Benchmark for B2 AuZn (Pm-3m)

Thermal expansion at 300 K: calculated: PBEsol, fully quasi-harmonic 33.4 10⁻⁶/K; PBEsol, quasi-harmonic to first order 23.4 10⁻⁶/K; PBEsol 21.52 10⁻⁶/K; PET-OMAD-S (machine-learned potential) 22.94 10⁻⁶/K | expt.: 19.9 10⁻⁶/K (298 K)
Resistivity at 300 K: calculated: r2SCAN 10 μΩ cm | expt.: 7.9 μΩ cm (298 K)
Bulk modulus: calculated: LDA 159.5 GPa; WC 141.8 GPa; BLYP 84.17 GPa; r2SCAN 136.2 GPa; PBE 119.1 GPa; RPBE 102.1 GPa; rSCAN 135.1 GPa; PBE+D3(BJ) 138.7 GPa; rVV10 110.7 GPa; MACE-MPA-0 (machine-learned potential) 119.5 GPa; PET-OMAD-S (machine-learned potential) 130.2 GPa; the RPA on the bulk modulus (on r²SCAN's orbitals) 128.5 GPa; PET-OMat-S (machine-learned potential) 109.1 GPa; PBEsol 143 GPa | expt.: 122 GPa (neutron scattering in a pressure cell); 131.5 GPa (single crystal, from measured elastic constants); 138.4 GPa (single crystal, from measured elastic constants)